r2SCAN predicts that Ag1 B1 Se2 (C2/c, #15) has a volume of 19.1 Å³ per atom.

As measured, K2GeF6 (P-3m1) has a volume of 14.13 Å³/atom (diffraction). vdW-DF-cx predicts that potassium hexafluorogermanate (K$_{2}$GeF$_{6}$) (P-3m1, #164) has a volume of 14.6 Å³ per atom.

As measured, unstrained ScTe (P63/mmc) has a volume of 24.71 Å³/atom (293 K, diffraction). PBEsol gives scandium monotelluride (ScTe) (P6$_{3}$/mmc, #194) (-1% biaxial strain in the (0001) plane) a volume of 24.2 Å³ per atom.

PET-MAD-S 1.6 (machine-learned potential) gives ordered In$_{0.5}$Ga$_{1.5}$Sb$_{1.5}$As$_{3.5}$ (R3m, #160) a volume of 29.0 Å³ per atom.

PBEsol gives ZrTiNi2Ge4 (P4mm) a volume of 15.0 Å³ per atom.

PET-OMAD-S (machine-learned potential) predicts that Cs6 O1 Se2 (P-3m1, #164) (at 0.5 GPa) has a volume of 35.4 Å³ per atom.

In experiments on Pt3 V1 (Pm-3m), the volume is 14.49 Å³/atom (diffraction). HSE06 predicts that Pt3 V1 (P6$_{3}$/mmc, #194) (spins ferromagnetic) has a volume of 14.7 Å³ per atom.

r2SCAN+SOC gives N2 Pb1 Ti4 Zn1 (P-6m2, #187) a volume of 14.0 Å³ per atom.

Experimentally, ZrO2 (P21/c) has a volume of 11.73 Å³/atom (298 K, diffraction). SevenNet-0+D3(BJ) (machine-learned potential) gives zirconia (ZrO$_{2}$) (Pnma, #62) a volume of 21.9 Å³ per atom.

LDA predicts that Fe1 Ir4 Sn1 Zn2 (P4/mmm, #123) has a volume of 13.8 Å³ per atom.

MACE-MPA-0 (machine-learned potential) gives Mo1 N3 Ta1 W1 (R3, #146) a volume of 10.3 Å³ per atom.

PBEsol predicts that Ge4 Mn1 Ni3 Y2 (P-4m2, #115) (-1.6% biaxial strain in the (001) plane) has a volume of 15.5 Å³ per atom.

LDA gives Hg1 S1 Sn3 Te3 (R3m, #160) a volume of 27.4 Å³ per atom.

SevenNet-0 (machine-learned potential) predicts that Cu2 Mg1 Y1 (P6$_{3}$/mmc, #194) (at 10 GPa) has a volume of 17.0 Å³ per atom.

In the lab, unstrained La4 O12 Ti3 (R-3) shows a volume of 12.33 Å³/atom (diffraction). PBEsol gives La4 O12 Ti3 (R-3, #148) (+0.8% biaxial strain in the (0001) plane) a volume of 12.2 Å³ per atom.

r2SCAN gives Ag1 Al1 Ru1 Ta1 (F-43m, #216) a volume of 15.7 Å³ per atom.

PET-MAD-S 1.6 (machine-learned potential) predicts that Ag1 F1 La1 Sb1 (P4/nmm, #129) has a volume of 21.5 Å³ per atom.

PBEsol gives C2 Hf3 Sb1 (P6$_{3}$/mmc, #194) (+1.5% biaxial strain in the (0001) plane) a volume of 15.6 Å³ per atom.

rVV10 predicts that C$_{14}$H$_{4}$Te$_{12}$ (P-1, #2) (at 1.5 GPa) has a volume of 19.5 Å³ per atom.

PET-MAD-S 1.6 (machine-learned potential) gives PbMgS2 (P3m1) (at 4 GPa) a volume of 26.0 Å³ per atom.

r2SCAN predicts that Co2Ag2Cu3 (I4mm) has a volume of 13.2 Å³ per atom.

PET-OMat-S (machine-learned potential) predicts that N8 Ti3 Y5 (R-3m, #166) (+1.6% uniaxial strain along [1-100]) has a volume of 12.7 Å³ per atom.

MACE-MPA-0 (machine-learned potential) predicts that Bi2 O6 Ru1 Ti1 (C2/m, #12) has a volume of 13.0 Å³ per atom.

r2SCAN predicts that KTi2PbO6 (C2/c) has a volume of 15.8 Å³ per atom.